Formula, Symmetry, Case, Functional, V/N [Å³/atom], lab value
CaSnO3, R-3, at 3 GPa, PET-MAD-S 1.6 (machine-learned potential), 13.1, CaSnO3 (R-3) at ambient pressure: volume = 13.29 Å³/atom (diffraction)
CdMg2ZnS3Se, Cm, biaxially strained by -1.2% in the (001) plane, PBEsol+D3(BJ), 22.2, -
Cs2Ge2Br3I3, Cm, -, GGA-PBEsol, 37.5, -
AuBiSn2O6, Pmm2, -, GGA-PBE, 14.4, -
HfSi5C3Ge3, Pm, -, PET-OMat-S (machine-learned potential), 15.6, -
CsCl-type CsI, Pm-3m, biaxially strained by -1.2% in the (110) plane, PET-OMAD-S (machine-learned potential), 44.8, unstrained CsI (Pm-3m): volume = 47.62 Å³/atom (diffraction)
MoP, P63/mmc, biaxially strained by +1.5% in the (10-10) plane, PET-MAD-S 1.6 (machine-learned potential), 14.7, unstrained MoP (P-6m2): volume = 14.35 Å³/atom (diffraction)
SnSi3O8, C2/m, -, MACE-MPA-0 (machine-learned potential), 9.1, -